First-principles data

In3PAs2 (space group P3m1) was studied in PET-OMAD-S (machine-learned potential), where its mean atomic volume equals 27.3 A^3/atom.

Within PBEsol, wurtzite AlP (space group P63mc) (at 1 GPa) is found to have a volume strain εV of -1.119 %.

Experimentally, unstrained TiRu (Pm-3m) has a volume of 14.47 Å³/atom (diffraction). Within r2SCAN, CsCl-type TiRu (under biaxial strain of -0.8% in the (001) plane) is found to have a mean atomic volume of 14.3 A^3/atom.

Measurements on GaN (F-43m) find a band gap of 3.3 eV (zincblende, 0 K, direct). Within GW (G0W0 from PBE), zinc blende GaN is found to have a computed lowest direct bandgap of 2.313 eV.